Calculated properties

compound & symmetry & functional & heat of formation [eV per atom] & observed \\
\hline
CsTlBa2I6 & R3 & DFT (PBE) & -1.5 & - \\
NaYF4 & P1 & r2SCAN meta-GGA & -4.0 & NaYF4 (alloy, P-6): formation enthalpy = -2311 kJ/mol (298 K, oxide melt solution calorimetry) \\
β-cadmium(II) oxalate & - & HSE06 hybrid DFT & -1.2 & - \\
Ca2CoO4 & Pnma & HSE06 hybrid DFT & -2.2 & - \\